Calculated properties

formula	space group	system	theory	volume per atom [Å³/atom]	experiment
Mo	Im-3m	-	AM05	15	volume 15.57 Å³/atom (diffraction)
ordered AlP₀.₅As₀.₅	Cm	-	GFN1-xTB (tight binding)	21	-
Ge₂BiSb₃Te₈	Cm	-0.8% uniaxial strain parallel to [100]	PBEsol	32	-
Pt₂Cu	I4/mmm	-	EAM (force field)	14	-